When cubic C1 Mg3 Te1 (Pm3̄m, #221) ((001) in-plane biaxial strain of +1.6%) is calculated with GW (G0W0 from PBE), the computed E_g^dir is 1.076 eV.

When Al5In3P2As2Sb4 (Cm) is calculated with revPBE+D3(BJ), the computed VBM–CBM gap is 0.55 eV.

We ran rSCAN on orthorhombic C1 N4 Ti4 V1 (Immm, #71) ((001) in-plane biaxial strain of +1.6%) and found that its DOS within ~0.2 eV of E_F is 0.490 states/eV per atom.

We ran DFT-PBE on tetragonal Au6 Co1 Si1 (P4/mmm, #123) (remark: doubtful: it includes the strain energy of another functional's geometry) and found that its formation energy from the elements is 0.28 eV per atom.

When unstrained Mg2SiO4 (Imma) is measured, the volume is 9.61 Å³/atom (diffraction). We ran PET-OMAD-S (machine-learned potential) on wadsleyite (magnesium orthosilicate) (Imma, #74) (uniaxial strain ε = -1% along [001]) and found that its volume is 9.6 Å³/atom.

When cubic BTO ((001) in-plane biaxial strain of -3%) is calculated with DFT-PBE, the energy difference ΔE with respect to the unstrained lattice is 25.76 meV/atom and the mean biaxial stress (tension positive) is -10.90 GPa.

When trigonal As1 Ga1 In1 Sb1 (P3m1, #156) is calculated with B3LYP, the computed VBM–CBM gap is 0.53 eV.

We ran DFT-PBE on Cd2ZnTe3 (P3m1) and found that its density is 5.484 g/cm^3, its mean nearest-neighbour (NN) spacing is 2.770 Å, its a-axis lattice constant is 4.572 Å, its lattice constant c is 11.26 Å and its ⟨d_NN⟩ (Te site, 4-fold coordination) is 2.806 Å.